At the DFT-PBEsol level, B2 TiPd (space group Pm-3m, #221) shows a volume of 15.4 Å³ per atom. As measured, it has a volume of 16.08 Å³/atom (diffraction).
At the GLLB-SC level, trigonal WMoS3Se (space group P3m1, #156) shows a calculated band gap of 1.02 eV.
At the DFT (LDA) level, orthorhombic Mg2ZnHgSTe3 (space group Pmm2, #25) shows a hole mass (harmonic mean over directions) of 0.529 m_e.
At the DFT-r2SCAN level, monoclinic scandium indium aluminum nitride Sc3InAl2N6 (space group Cm, #8) (remark: doubtful) shows a hole mass (harmonic mean over directions) of 1.799 m_e.
At the DFT-PBE level, Cu2GaAlO4 (space group P-3m1) (+3% biaxial strain in the (0001) plane) shows a strain normal to the (0001) plane of -1.115 %.
At the rSCAN level, CaPdCdGa2 (space group P4/nmm) (remark: doubtful) shows a density of states within about 0.2 eV of the Fermi level of 0.405 states/eV per atom.
At the DFT (LDA) level, NbWMo2S8 (space group Cm) (+1.2% uniaxial strain along [010]) (remark: doubtful: the average over energy may be far from the value at the Fermi level itself, and can even change the other way) shows a density of states within about 0.4 eV of the Fermi level of 0.233 states/eV per atom.
According to DFT-PBE, hexagonal niobium rhenium silicide NbReSi (space group P-62m, #189) has a lattice constant a of 6.866 Å, a lattice constant c of 3.316 Å, a density of 11.30 g/cm³ and a mean distance to the nearest neighbour of 2.544 Å. Experiment gives NbReSi (P-62m) a = 6.719, c = 3.485 Å (hexagonal ZrNiAl-type, 300 K, powder XRD).
At the r²SCAN+rVV10 level, BiFeO2S (space group P4mm) (+4.5% uniaxial strain along [110]) shows a calculated band gap of 1.50 eV.
At the revTPSS level, monoclinic copper indium scandium oxide Cu2InScO4 (space group P2/m, #10) (remark: doubtful) shows a hole mass (harmonic mean over directions) of 3.420 m_e.
According to DFT-PBE, trigonal LaFeO3 (lanthanum iron oxide) (space group P3m1, #156) has a volume of 14.3 Å³ per atom. As measured, LaFeO3 (Pnma) has a volume of 12.11 Å³/atom (diffraction).
At the MACE-MPA-0 (machine-learned potential) level, monoclinic Ga3P2As (space group Cm, #8) shows a volume of 21.9 Å³ per atom.
According to DFT-PBEsol, trigonal copper bismuth sulfide CuBiS2 (space group P3m1, #156) has a density of states within about 0.2 eV of the Fermi level of 0.543 states/eV per atom and a mean Fermi velocity of 3.910 10⁵ m/s.
At the PBE+U level, orthorhombic EuRhGaAl3 intermetallic (space group Pmma, #51) shows a volume of 19.2 Å³ per atom.
At the DFT-PBEsol level, rhombohedral B2NP (space group R3m, #160) shows a lattice constant a of 2.893 Å, a lattice constant c of 14.41 Å, a density of 3.175 g/cm³, a mean distance to the nearest neighbour of 1.684 Å, a shortest distance from P to its first shell of neighbours of 1.846 Å and a longest distance from P to its first shell of neighbours of 1.960 Å.
According to DFT-PBEsol, tetragonal BaZrIn6 intermetallic (space group P4/mmm, #123) (+2% axial strain in the [001] direction) has a volume of 25.2 Å³ per atom.
According to DFT-PBEsol, trigonal tin germanide SnGe (space group P3m1, #156) has a lattice constant a of 4.310 Å, a lattice constant c of 14.23 Å, a density of 5.552 g/cm³ and a mean distance to the nearest neighbour of 2.609 Å.
According to DFT (LDA), Ta2NbN3 (space group Cm) (-1.6% biaxial strain in the (001) plane) has an energy relative to the unstrained cell of 13.88 meV/atom and a mean in-plane stress, positive in tension of -13.66 GPa.
According to DFT-PBE, trigonal BiAlPAs (space group P3m1, #156) (in the unit cell of InAlPAs) has a density of states within about 0.2 eV of the Fermi level of 0.215 states/eV per atom and a mean Fermi velocity of 6.345 10⁵ m/s.
According to PBE+U, tetragonal rubidium ruthenium fluoride Rb3RuF6 (space group I4/mmm, #139) has a magnetic moment of 0.10 μB per atom.
At the DFT-PBE level, TaAl (space group Pm-3m) shows a density of 10.29 g/cm³, a mean distance to the nearest neighbour of 2.793 Å, a lattice constant a of 3.225 Å and a shortest distance from Al to another atom of 2.793 Å.
At the DFT (LDA) level, monoclinic Ge4S2SeTe (space group Pm, #6) shows a volume of 21.3 Å³ per atom.
According to HSE06@PBE, monoclinic HfZrO4 (hafnium zirconate) (space group Pc, #7) ((001) in-plane biaxial strain of +1%) has a calculated band gap of 5.86 eV.
At the PET-MAD-S 1.6+D3(BJ) (machine-learned potential) level, triclinic Na4SnO4 (sodium orthostannate) (space group P-1, #2) (-2% axial strain in the [001] direction) shows a volume of 14.4 Å³ per atom. As measured, unstrained Na4SnO4 (P-1) has a volume of 15.05 Å³/atom (293 K, diffraction).
According to DFT-PBEsol, hexagonal HfN (hafnium(III) nitride) (space group P6_3/mmc, #194) (in the unit cell of NbN) has a density of states within about 0.2 eV of the Fermi level of 0.286 states/eV per atom and a mean Fermi velocity of 5.592 10⁵ m/s.
According to BLYP, fluorite-type strontium difluoride has a calculated smallest direct gap of 6.750 eV.
According to MACE-MPA-0 (machine-learned potential), rhombohedral Fe2O3 (iron sesquioxide) (space group R-3c, #167) (ε_biax = -4.5% in the (0001) plane, all other strains zero) has an energy relative to the unstrained cell of 51.29 meV/atom and a mean in-plane stress, positive in tension of -16.93 GPa.
At the PET-OMAD-S (machine-learned potential) level, rhombohedral Ga5P2As3 (space group R3m, #160) ((0001) in-plane biaxial strain of -4.5%) shows an energy relative to the unstrained cell of 47.78 meV/atom and a mean in-plane stress, positive in tension of -8.381 GPa.
At the DFT-PBE level, orthorhombic Nb3Cr3Ga2 intermetallic (space group Pmm2, #25) shows a magnetic moment of 0.05 μB per atom.
According to DFT-r2SCAN, monoclinic magnesium cadmium zinc oxide Mg2CdZn3O6 (space group Cm, #8) has a formation energy of -1.99 eV per atom.
At the DFT-PBEsol level, PbReO3 (space group P63mc) shows a volume of 15.8 Å³ per atom.
At the DFT-PBE level, InAlN2 (space group Pmn21) (at 1.5 GPa) (remark: without LO-TO splitting) shows a highest zone-center phonon of 713 cm⁻¹.